Simulation summary

* YMg2Pd in Cmcm, #63: r2SCAN meta-GGA electric field gradient (EFG) V_zz at palladium nuclei 6.96 ×10²¹ V/m², EFG asymmetry parameter η at the Pd site 0.90, modulus of the palladium nuclear quadrupole coupling e²Qq/h 111 MHz, highest Pd NQR frequency 29.8 MHz
* Ca3Ge2Si2 in C2/m, #12: r2SCAN meta-GGA ω_p 2.64 eV, root-mean-square Fermi velocity 5.01 ×10⁵ m/s, bulk resistivity × electron mean free path 38.7 ×10⁻¹⁶ Ω m², ħω_p,min 1.73 eV, Drude plasma energy (maximum over directions) 3.20 eV, resistivity × MFP along the best axis 30.9 ×10⁻¹⁶ Ω m²
* Ba8Sr in Cmcm: r2SCAN meta-GGA number of 5p electrons per barium atom in filled states 6.0, barium 5p band centre (filled states only, Fermi level at zero) -14.75 eV
* TlPdTeO6 in P-31c, #163: HSE06 hybrid DFT bandgap calculated with spin–orbit coupling (SOC) 0.00 eV
* MgVPd2 in P4/mmm, #123: r2SCAN meta-GGA density of states at the Fermi level 0.50 per eV per atom
* KBe2(BO3)F2 in R-3c: r²SCAN shifted to the HSE06 gap long-wavelength limit of the optical refractive index n_∞ 1.46, electronic part of the relative permittivity (ε_el) 2.13, index of refraction n for 589 nm light 1.47, optical birefringence (λ → ∞) 0.045, optical anisotropy Δn (589 nm) 0.046, ν_d 100; vs expt.: KBe2(BO3)F2 (R32): refractive index 1.41 (at 400 nm, along c), size of the birefringence 0.088 (at 400 nm, optically negative)
* RaSr2O3 in P-3m1, #164: r2SCAN meta-GGA ΔE_hull 43 meV per atom, crystal binding energy relative to isolated atoms 5.05 eV/atom, calculated density 6.50 g/cc, formation energy E_f calculated with spin–orbit coupling (SOC) -2.786 eV/atom
* BaMnF6 in Fm-3m, #225: r²SCAN+U dE_g/dP 47.5 meV/GPa, calculated V(dE_g/dV) -2.14 eV, calculated direct band gap deformation potential ∂E_g,dir/∂ln V -2.14 eV, logarithmic derivative of the magnetic moment with respect to volume 0.08, bulk modulus (K) 45.0 GPa